First-principles data

Ag6MnSe4 [I-42m] | r2SCAN meta-GGA | average Bader volume per Ag atom: 19.3 Å³ | average Bader volume per Mn atom: 13.3 Å³ | average Bader volume per Se atom: 25.9 Å³
MnHf5Sb2 [I4/mcm] | r2SCAN meta-GGA | saturation magnetic polarisation J_s: 0.13 T | spin polarisation P(E_F): 29 %
C8H10N4NiO6S2 [P-1] | r2SCAN+rVV10 | minimum nickel–oxygen bond distance d_min: 2.01 Å
Cu2O5S [Pnnm] | r2SCAN meta-GGA | total magnetic moment per atom: 0.0 μ_B/atom [observed: CuS0.5O2.5 (alloy, C2/m): saturation moment per atom 0.0575 μB (along b, 1.5 K, neutron diffraction)]
Ni2RhGa [P4/mmm] | r2SCAN meta-GGA | NN Ni–Ni separation: 2.52 Å | minimum rhodium–gallium bond distance d_min: 2.52 Å
C16H20BrN [P21] | r2SCAN+rVV10 shifted to the HSE06 gap | refractive index n (λ → ∞): 1.74 | optical dielectric constant: 3.02 | 589 nm refractive index: 1.78 | birefringence in the long-wavelength limit: 0.274 | birefringence at 589 nm: 0.321 | V-number: 25
InAgCa2 [Pmma] | r2SCAN meta-GGA | bulk modulus B_0: 39 GPa
AuSc [Pnma] | r2SCAN meta-GGA | formation energy: -0.9 eV per atom [observed: AuSc (Pm-3m): formation enthalpy -152 kJ/mol]
Zn3Au2La2 [C2/m] | r2SCAN meta-GGA | spectral width of the hyperbolic regime: 0.00 eV | interband ε_2 averaged over 800–2500 nm: 49
Rh2CaO4 [Pnma] | r2SCAN shifted to the HSE06 gap | refractive index n_a at 589 nm: 2.70 | refractive index along the b axis at 589 nm: 2.74 | n_c(589 nm): 2.72
La2PdPt [Amm2] | r2SCAN meta-GGA | maximum ρλ over the transport axes: 17.2 ×10⁻¹⁶ Ω m²
NbSr3N3 [P63/m] | r2SCAN shifted to the HSE06 gap | refractive index n (λ → ∞): 2.75 | optical dielectric constant: 7.55 | 589 nm refractive index: 2.32 | birefringence in the long-wavelength limit: 0.883 | birefringence at 589 nm: 0.486 | energy at which direct absorption first reaches 1 per micrometre: 1.50 eV